Computed values

cubic perovskite CsSnCl3 by DFT-r2SCAN → volume per atom 35 A^3/atom [lab value: volume 33.35 Å³/atom (diffraction)]
cubic Cs2 F6 Fe1 Na1 (Fm-3m, No. 225), -1.5% biaxial strain in the (001) plane by DFT-PBEsol → calculated density 4.697 g/cc, mean NN distance 2.216 angstrom, shortest F–neighbor distance in the first coordination shell 1.963 angstrom, largest F–ligand distance in the first coordination shell 1.973 angstrom, strain along the (001) plane normal 1.496 %
tetragonal Cd1 Fe1 Te2 (P-4m2, No. 115) by MACE-MPA-0 (machine-learned potential) → volume per atom 32 A^3/atom
orthorhombic As2 Cd1 La1 Li1 (Pmmm, No. 47) by DFT-PBEsol → heat of formation -0.8 eV atom⁻¹
Ta1 Te2, free-standing 2D crystal by WC (remark: doubtful) → work function φ 4.5 eV
PtPdSi2 (Pmn21), +1.2% uniaxial strain along [100] by revPBE → volume per atom 16 A^3/atom
InB3P4 (R3m), at 3 GPa by DFT-PBE → lattice parameter along the a axis 3.148 angstrom, lattice constant c 40.01 angstrom, calculated density 3.935 g/cc, mean NN distance 2.025 angstrom, mean radius of the first coordination shell around the indium site 2.673 angstrom
Rb2AgI3 (P-3m1), on the lattice of K2AgI3 by HSE06@PBE → calculated Eg^dir 3.715 eV
B1 N1, free-standing 2D crystal by DFT-PBE → wavenumber of the lowest-lying optical phonon at the Brillouin zone centre (negative if imaginary) 800.1 cm-1
monoclinic As2 Br2 Ga1 Ta1 (Pm, No. 6), at 0.5 GPa by PBE+D3(BJ) → lattice parameter along the a axis 5.812 angstrom, lattice constant b 3.585 angstrom, lattice constant c 6.526 angstrom, calculated density 6.865 g/cc, mean NN distance 2.591 angstrom, shortest Ta–neighbor distance in the first coordination shell 2.543 angstrom
Y2Al5N7 (R-3m) by PET-MAD-S 1.6 (machine-learned potential) → volume per atom 10 A^3/atom
monoclinic Al3 As4 Ga1 (P2/m, No. 10), +2% biaxial strain in the (100) plane, other dimensions held by PBE+D3 → calculated E_gap 0.0 eV [lab value: unstrained Ga0.25Al0.75As (alloy, F-43m): band gap 2.0 eV (300 K, indirect, Schottky barrier photoresponse)]